Computed values

AgCuAl4 [P3m1], (11-20) surface, 8.5 Å film by GGA-PBEsol → electron work function 4.08 eV
gadolinium tritelluride (GdTe3) [#63], two-dimensional structure, 2 layers by rVV10+SOC → net spin moment 1.73 μB per atom
(100) Sr2CdAs2 surface [#36], 8.8 Å film by r2SCAN meta-GGA → electron affinity (EA) 3.08 eV
Cu2BiInSe4 [#121], Cd_Bi defect, 1 in 4 by HSE06 hybrid DFT → substitution energy E_sub -0.88 eV
(111) Rb2ZrBr6 surface [#225], 12.3 Å film by HSE06 hybrid DFT → E_vac − E_VBM 7.16 eV
Nb4Mo3Fe [#47] by GGA-PBEsol → D(E) averaged from about 0.4 eV below to about 0.4 eV above EF 0.705 states/eV per atom, spin polarization P close to the Fermi level 6.52 %, largest local spin magnetic moment μ_spin 0.477 μB
titanium(III) sulfide (Ti2S3) [#148], Cl_S defect, 1 in 18 by DFT-LDA → D(E) averaged from about 0.4 eV below to about 0.4 eV above EF 0.677 states/eV per atom
(110) Pd5Au4Bi surface [#123], 9.5 Å film by HSE06 hybrid DFT → calculated band gap 0.00 eV
Zr6CO [#155], N_i[0] defect, 32-atom cell, from the pure elements by GGA-PBEsol → defect formation enthalpy ΔHf -3.80 eV
Ba2PdTe [#74] by PET-OMAD-S+D3(BJ) (machine-learned potential) → Voigt–Reuss–Hill shear modulus 14.85 GPa, Young's modulus E in the Hill approximation 39.34 GPa, highest zone-center phonon frequency of the computed cell 141.9 cm⁻¹, Voigt-Reuss-Hill Poisson ratio ν_VRH 0.325, polycrystalline longitudinal sound velocity 3.113 km/s, isotropic aggregate VS 1.587 km/s
Pb3Ti2SnO9 [#25] by GW (G0W0@r2SCAN) → calculated widest DOS gap near the Fermi level EF 3.910 eV, calculated electronic gap between occupied and empty levels 3.910 eV
(101) MoSi2-type Au2Al surface [#139], 15.6 Å film by MS0 → D(E) averaged from about 0.2 eV below to about 0.2 eV above EF 0.226 states/eV per atom
(0001) Co2Ni3Cu surface [#164], 18.2 Å film by r2SCAN meta-GGA → E_surf 1.90 J/m²
Sr5As3 [P63/mcm], Ge substituting for As, 1 in 12 by r2SCAN+D3(BJ)-ATM → substitution energy E_sub 1.69 eV
Ta2Nb4Si5 [#15] by r2SCAN meta-GGA → D(E) averaged from about 0.4 eV below to about 0.4 eV above EF 0.470 states/eV per atom
SnPSe3 [#14], Te_Se defect (site 2 of 3), 1 in 24 by r2SCAN meta-GGA → cell length a 7.245 angstrom, length of lattice vector b 7.731 angstrom, unit cell dimension c 12.19 angstrom, mean nearest-neighbor distance dNN of the dopant site 2.443 angstrom, lattice volume change on a per-atom basis 0.896 %
MgPd2Cu [#123], Co_Pd defect, 1 in 16 by r2SCAN meta-GGA → D(E) averaged from about 0.4 eV below to about 0.4 eV above EF 0.310 states/eV per atom, spin polarization P close to the Fermi level -8.24 %, M_tot per cell 1.95 μB, largest local spin magnetic moment μ_spin 1.953 μB
Pt3Cu5 [#65], Cd_Cu defect (site 1 of 3), 1 in 20 by DFT-LDA → D(E) averaged from about 0.4 eV below to about 0.4 eV above EF 0.653 states/eV per atom
Ba2HfZrO6 [#225] by HSEsol → calculated widest DOS gap near the Fermi level EF 4.806 eV, calculated electronic gap between occupied and empty levels 4.806 eV
Ca4Cu3Al [Pmm2] by rev-vdW-DF2 → D(E) averaged from about 0.4 eV below to about 0.4 eV above EF 0.658 states/eV per atom
RbNa2AuO2 [#58] by GGA-PBEsol → average volume per atom 18.8 Å3/atom; vs experiment: volume 18.90 Å³/atom (diffraction)
potassium iodate (KIO3) [#31] by GW (G0W0@HSE06) → calculated band gap 4.54 eV; vs experiment: KIO3 (P1): optical gap 4.02 eV (single crystal, 298 K, optical absorption edge)
FeCoNiB3 [#6] by GGA-PBEsol → D(E) averaged from about 0.4 eV below to about 0.4 eV above EF 0.494 states/eV per atom, spin polarization P close to the Fermi level -3.80 %, largest local spin magnetic moment μ_spin 0.820 μB
thallium tin trichloride (TlSnCl3) [#2], Ga_Sn defect, 1 in 6 by DD-PBE0 → calculated electronic gap between occupied and empty levels 1.958 eV, M_tot per cell 1 μB, largest local spin magnetic moment μ_spin 0.398 μB
Mg12RhIn3 [#123], V_Mg[0] defect (site 4 of 5), 32-atom cell, from the pure elements by vdW-DF-cx (remark: doubtful: it includes the strain energy of another functional's geometry) → defect formation enthalpy ΔHf 0.90 eV
Li2TlAsSe2S2 [Fmm2] by GGA-PBEsol (remark: doubtful) → ⟨ε∞⟩ 8.433, isotropically averaged refractive index n(λ → ∞) 2.904
Zr2Sn2S7Se [Pm] by r2SCAN+rVV10 → average volume per atom 23.6 Å3/atom
LaCu3Ga4 [#123], V_Cu[0] defect (5-fold site), 32-atom cell, from the pure elements by r2SCAN meta-GGA → defect formation enthalpy ΔHf 0.85 eV
Mg3La3Pt2Pd [P-62m], (10-10) surface, 13.2 Å film by HSEsol (remark: doubtful: it includes the strain energy of another functional's geometry) → E_surf 1.11 J/m²
TaNbC2 [#157] by r2SCAN meta-GGA → cell length a 5.306 angstrom, unit cell dimension c 5.999 angstrom
Pt3Al [#221], Sn_Pt defect, 1 in 24 by GGA-PBEsol → substitution energy E_sub -0.30 eV
LiAgMoO4 [#82] by TM → electron effective mass m* 0.87 mₑ